First-principles data

Compound; Symmetry; System; Functional; Remark; Calculated band-gap energy [eV]; expt.
MgZn2Se2Te; Cm, no. 8; -; optB88-vdW; -; 1.4; -
Ga4InAs5; I-4m2, no. 119; -; EV93; -; 0.7; Ga0.8In0.2As (alloy, F-43m): band gap = 1.13 eV (film, 300 K, direct, epitaxial single crystal on (100) GaAs, n = 1e17 to 1e18 cm-3, electroreflectance)
BaHfSbP; Cm, no. 8; -; r²SCAN+SOC; -; 0.0; -
Al3P2As; I-4m2, no. 119; 1 GPa; DD-RSH-CAM; -; 2.2; -
Cd3Hg2S4Te; R3m, no. 160; -; r2SCAN meta-GGA; -; 0.0; -
In3Al4Sb7; R3m, no. 160; -; HSE06 hybrid DFT; -; 1.2; -
Cd3Zn3Se5Te; P3m1, no. 156; -; HSE06 hybrid DFT; -; 1.4; -
Th4N4BrF3; I4mm, no. 107; -; DFT (PBEsol); -; 2.6; -
YSc2GaN4; Pm; -; GW (G₀W₀@PBEsol); -; 2.5; -
LiS; P-1, no. 2; -; B1WC; -; 2.7; -
ZrAuInSn; Pmmm, no. 47; -; HSE06 hybrid DFT; -; 0.0; -
Mo2TiSi3; Amm2; +0.75% uniaxial strain along [010]; rev-vdW-DF2; -; 0.0; -
SrCaZrPbO6; R3, no. 146; under uniaxial strain of -1.6% in the [1-100] direction; HSEsol+SOC; -; 3.9; -
AgInTe2; I-42d; +1.5% uniaxial strain along [110]; DD-RSH-CAM; -; 1.1; unstrained AgInTe2 (I-42d): band gap = 0.96 eV
tetragonal rutile SnO2; -; -; SCAN; -; 1.6; band gap = 3.62 eV (rutile, 298 K)
YAg2Zn2; I4/mmm, no. 139; -; HSE06 hybrid DFT; -; 0.0; -
antiperovskite Sr3PbO; Pm-3m, no. 221; -; HISS+SOC; doubtful: the k-points may have missed a band edge, or a crossing of bands; 0.2; -
Al5P2As3; I-4m2, no. 119; -; BLYP; -; 1.7; -
Ca4MgTe5; Immm, no. 71; under biaxial strain of +1% in the (001) plane; HISS; -; 2.8; -
CdPbTe2; R3m; -; GW (G₀W₀@r²SCAN); -; 1.2; -
CaMgTl2BrCl5; P1, no. 1; 2 GPa; DD-r²SCANH; -; 5.6; -
GaBP2; P-4m2, no. 115; under uniaxial strain of -1.6% in the [100] direction; mBJ; -; 1.1; -
Hf2NiSn3; R-3m, no. 166; lattice parameters set to Hf2NiAl3 values; HSE06 hybrid DFT; -; 0.0; -
Y2TeSe; R3m, no. 160; -; HSE06 hybrid DFT; -; 0.0; -
Mg6InAl; Amm2; -; DFT-LDA; -; 0.0; -
RbSrCO3F; P-6m2; -; HSE06@PBE; -; 6.0; -
MgHg2Te3; Cmc21, no. 36; -; GW (G₀W₀@PBEsol); -; 0.8; -
InSbS4; P2/m; -1.5% uniaxial strain along [010], other dimensions held; HSE06+D3; -; 1.1; -
InGa4As2N2Sb; Cm; -; HSE06 hybrid DFT; -; 0.0; -
TaRhAgCu; F-43m, no. 216; lattice parameters set to TaRhCoCu values; OFR2; -; 0.0; -
AgCuGa2Te3S; Cm; -1.5% biaxial strain in the (001) plane; HISS; -; 1.0; -
Ti2Cu2InGa; P-6m2, no. 187; -; r2SCAN meta-GGA; -; 0.0; -